trigonal Mn2HF3 (space group P-3m1, #164) by r2SCAN+U -> volume per atom 12.9 A^3/atom
rhombohedral Y2AsN (space group R-3m, #166) by r²SCAN -> volume per atom 19.2 A^3/atom
wurtzite GeSi (space group P63mc) by r2SCAN+rVV10 -> volume per atom 21.1 A^3/atom
orthorhombic RbTlAl2O4 (space group Pbca, #61) by r²SCAN -> volume per atom 15.2 A^3/atom
tetragonal B2SbP (space group I-42d, #122) by r²SCAN -> volume per atom 14.5 A^3/atom
cubic NaCu3O4 (space group Pm-3n, #223) by r²SCAN -> volume per atom 9.9 A^3/atom
orthorhombic MnV5O12 (space group Amm2, #38) by r2SCANh -> volume per atom 9.6 A^3/atom
orthorhombic TlMn2InTe4 (space group Ima2, #46) by r2SCAN+rVV10 -> volume per atom 35.6 A^3/atom
V3Cr3Al2 (space group Ia-3d) by r²SCAN -> volume per atom 13.7 A^3/atom
monoclinic Cs3AlBi2 (space group P2_1/c, #14) by r2SCAN+rVV10 -> volume per atom 47.3 A^3/atom
monoclinic SiO2 (silica) (space group P2_1, #4) by r²SCAN -> volume per atom 16.3 A^3/atom [lab value: SiO2 (P3221): volume = 12.56 Å³/atom (diffraction)]
orthorhombic YMgScS4 (space group Imma, #74) by r²SCAN -> volume per atom 23.1 A^3/atom
monoclinic CaHfSi2O7 (space group C2, #5) by r²SCAN -> volume per atom 12.3 A^3/atom
cubic HgFe2O4 (mercury ferrite) (space group Fd-3m, #227) by r2SCAN+U -> volume per atom 12.2 A^3/atom
rhombohedral Li2Cu3Ag (space group R-3m, #166) by r²SCAN -> volume per atom 14.7 A^3/atom
MoTc4Si3 (space group C2/m) by r²SCAN -> volume per atom 13.5 A^3/atom